At the DFT-PBEsol level, F4 Sr1 Zn1 (P4/mmm) (remark: without LO-TO splitting) shows a highest-frequency Γ mode without LO–TO splitting of 421 cm⁻¹.

According to PET-MAD-S 1.6 (machine-learned potential), As1 Nb3 P2 (Cm) (ordered Cm structure with 25% unlike-atom pairs) (remark: without LO-TO splitting) has a highest-frequency Γ mode without LO–TO splitting of 377 cm⁻¹.

According to r2SCAN+D3(BJ), corundum-type diindium trioxide (R-3c) (shear strain of +4.5% between the [1-100] and [0001] directions) (remark: without LO-TO splitting) has a highest-frequency Γ mode without LO–TO splitting of 626 cm⁻¹. Experimentally, unstrained In2O3 (R-3c) has a highest zone-centre phonon of 590.3 cm⁻¹ (powder, room-temperature Raman scattering).

At the DFT-PBEsol level, nickel monosilicide (NiSi) (Pmmn) (remark: without LO-TO splitting) shows a highest-frequency Γ mode without LO–TO splitting of 426 cm⁻¹. Experimentally, NiSi (Pnma) has a highest zone-centre phonon of 398 cm⁻¹ (film, Raman scattering at room temperature).

At the MACE-MPA-0 (machine-learned potential) level, Mg4S2SeTe (P3m1) (remark: without LO-TO splitting) shows a highest-frequency Γ mode without LO–TO splitting of 364 cm⁻¹.

According to PET-MAD-S 1.6 (machine-learned potential), In3P2As (C222) (remark: without LO-TO splitting) has a highest-frequency Γ mode without LO–TO splitting of 316 cm⁻¹.

According to DFT-PBEsol, fluorite-type cobalt disilicide (Fm-3m) (remark: without LO-TO splitting) has a highest-frequency Γ mode without LO–TO splitting of 345 cm⁻¹.

According to DFT-PBEsol, Al1 Cu1 (Pm-3m) (remark: without LO-TO splitting) has a highest-frequency Γ mode without LO–TO splitting of 254 cm⁻¹.

At the SevenNet-l3i5 (machine-learned potential) level, disilver tungstate (Ag2WO4) (Fd-3m) (lattice fixed to that of Na2WO4) (remark: without LO-TO splitting) shows a highest-frequency Γ mode without LO–TO splitting of 866 cm⁻¹. In the lab, unstrained Ag2WO4 (Fd-3m) shows a highest zone-centre phonon of 912 cm⁻¹ (powder, micro-Raman).

According to DFT (r2SCAN), wurtzite aluminum monophosphide (P63mc) (remark: without LO-TO splitting) has a highest-frequency Γ mode without LO–TO splitting of 438 cm⁻¹.

According to PET-OMat-S+D3(BJ) (machine-learned potential), cinnabar (HgS) (P3221) (-3% biaxial strain in the (0001) plane, other dimensions held) (remark: without LO-TO splitting) has a highest-frequency Γ mode without LO–TO splitting of 315 cm⁻¹. As measured, unstrained HgS (P3121) has a highest zone-centre phonon of 342 cm⁻¹ (Raman and infrared spectroscopy).

At the DFT-PBEsol level, 24R-carborundum (R3m) (remark: without LO-TO splitting) shows a highest-frequency Γ mode without LO–TO splitting of 940 cm⁻¹. Measurements on SiC (3-layer polytype, F-43m) find a highest zone-centre phonon of 795 cm⁻¹ (Raman).